At the MS2 level, a (010)-oriented surface of α-Ga (7.7 Å slab) shows a WF of 4.3 eV. Measurements on Ga (Cmce) find a work function of 4.2 eV (metallic).

According to PBEsol, δ-H2Ti has an electronic density of states near the Fermi level (within about 0.2 eV) of 0.564 states/eV per atom and an average electron speed at the Fermi level of 1.948 10⁵ m/s.

At the PBEsol level, In3Ni2 in P-3m1 shows a cell length a of 4.343 Å, a c lattice constant of 5.277 Å, a mass density of 8.895 g/cc, a nearest-neighbor distance averaged over all atoms of 2.614 Å and a shortest interatomic distance of 2.613 Å. Measurements on it find a = 4.387, c = 5.295 Å (δ', D5_13).

At the PET-MAD-S 1.6 (machine-learned potential) level, CsKH2F4 in I422 shows an ω_max(Γ) of the simulation cell of 1498 cm-1.

At the r²SCAN0 level, aluminum at the beryllium position (Al_Be) in alpha-quartz BeF2 (substituted fraction x = 1/9) shows a calculated width of the largest electronic gap close to EF of 6.601 eV, a calculated energy separation between the highest filled and lowest empty states of 3.550 eV, a total spin magnetic moment of the cell of 1 Bohr magnetons and a largest single-site spin moment (m_max) of 0.252 Bohr magnetons.

At the MACE-MPA-0 (machine-learned potential) level, germanium at the silicon position (Ge_Si) (site 1 of 2) in ordered Hf0.5Zr0.5SiO4 in I-4 (substituted fraction x = 1/4) shows a ΔE_sub of 3.2 eV.

According to PET-OMAD-S (machine-learned potential), Al4CuPt3 in R3 has an elastic stiffness c44 of 58.73 GPa and a polycrystalline Poisson's ratio ν (Hill average) of 0.337.

At the PBEsol level, Cu4OS in P-43m (remark: doubtful) shows an ε∞ (isotropic average) of 9.951 and a long-wavelength index of refraction (isotropic average) of 3.155.

At the r2SCAN level, ReRu3 in P63/mmc shows an electronic density of states near the Fermi level (within about 0.2 eV) of 0.668 states/eV per atom.

At the r²SCAN+rVV10 level, zinc at the aluminum position (Zn_Al) in ordered In0.5Al0.25Ga0.25As0.75Sb0.25 in Pm (substituted fraction x = 1/4) (remark: doubtful: it includes the strain energy of another functional's geometry) shows a ΔE_sub of 0.6 eV.

According to r2SCAN, a (100)-oriented surface of MoSi2Ti in Pmn21 (7.9 Å slab) has a WF of 4.3 eV.

At the PBEsol level, a neutral molybdenum vacancy defect (v_Mo) (site 1 of 4) in ordered W0.375Mo0.625 in Pmmm (supercell of 32 atoms) shows an electronic density of states near the Fermi level (within about 0.4 eV) of 0.594 states/eV per atom.

At the PET-OMat-S+D3(BJ) (machine-learned potential) level, CdZnSe2 in R3m shows an average volume per atom of 26 Å^3/atom.

At the r²SCAN+D4 level, a 2D sheet of black As (thickness of 3 layers) shows an E_vac − E_CBM of 4.1 eV.

According to SevenNet-0 (machine-learned potential), C3Ge4Sn3 in Cm (remark: doubtful: it relaxed to a cell whose proportions differ from the given one's by over 8%) has an average volume per atom of 19 Å^3/atom.

According to PBE+D3(BJ), HgTe in F-43m has an average volume per atom of 35 Å^3/atom. In the lab, it shows a volume of 34.01 Å³/atom (diffraction).

At the r2SCAN level, Lu2O3 in R-3c shows a calculated bandgap energy of 4.6 eV. Experimentally, Lu2O3 (cubic, Ia-3) has a band gap of 5.8 eV.

At the PBE level, the (11-20) surface of CuPt-ordered InAlP2 in R3m (4.0 Å film) shows a surface energy per unit area of 0.6 J/m2.

At the PBE level, a (11-20)-oriented surface of Cd2MgTe3 in P3m1 (7.0 Å slab) shows an E_vac − E_CBM of 3.7 eV.

At the PET-OMat-S (machine-learned potential) level, ordered Zr0.75Ti1.25N in Amm2 shows a shear modulus (VRH average) of 93.59 GPa and a VRH Young's modulus of 239.8 GPa.

According to LDA, Ga3P2Sb in P3m1 has a formation enthalpy of -0.2 eV/atom.

At the LDA level, a (100)-oriented surface of GeSiTi in Fdd2 (3.7 Å slab) shows a WF of 4.1 eV.

According to PBE, a (010)-oriented surface of O2Si in Pna21 (14.3 Å slab) has an ionization energy of 8.0 eV. As measured, O2Si (amorphous) has an ionisation energy of 9.4 eV.

At the PBE0@PBE level, a (010)-oriented surface of alpha-F2Pb (7.7 Å slab) shows an ionization energy of 8.1 eV.

At the PBE level, BaCu2Ga in R-3m shows a cell length a of 4.341 Å, a c lattice constant of 17.16 Å, a mass density of 5.943 g/cc, a nearest-neighbor distance averaged over all atoms of 2.699 Å and a shortest interatomic distance of 2.530 Å.

According to LDA, a 2D sheet of O4Pb3Sn in I4mm (thickness of 2 layers) (remark: doubtful) has an E_vac − E_CBM of 2.3 eV.

According to EAM (force field), Fe2PdPt in Pmmm has an average volume per atom of 13 Å^3/atom.

At the SevenNet-l3i5+D3(BJ) (machine-learned potential) level, SiSeS in I212121 shows a Debye temperature from elastic constants of 272.2 K.

At the PBE level, an arsenic substitutional (As_C) in a sheet of C (substituted fraction x = 1/32) shows a total spin magnetic moment of the cell of 1 Bohr magnetons and a largest single-site spin moment (m_max) of 0.060 Bohr magnetons.

At the LDA level, a 2D sheet of Br4CuGa in P2/m (thickness 1 layer) shows an E_vac − E_CBM of 5.0 eV.

At the PBE level, a (010)-oriented surface of ordered ZnS0.75Se0.25 in Cm (5.9 Å slab) shows a calculated min. direct gap of 2.278 eV.

At the PBE0@PBE level, a 2D sheet of ordered As2S1.5Se1.5 in Cm (thickness 1 layer) shows a calculated bandgap energy of 2.4 eV. When bulk As2S1.5Se1.5 (amorphous) is measured, the optical gap is 2.0 eV.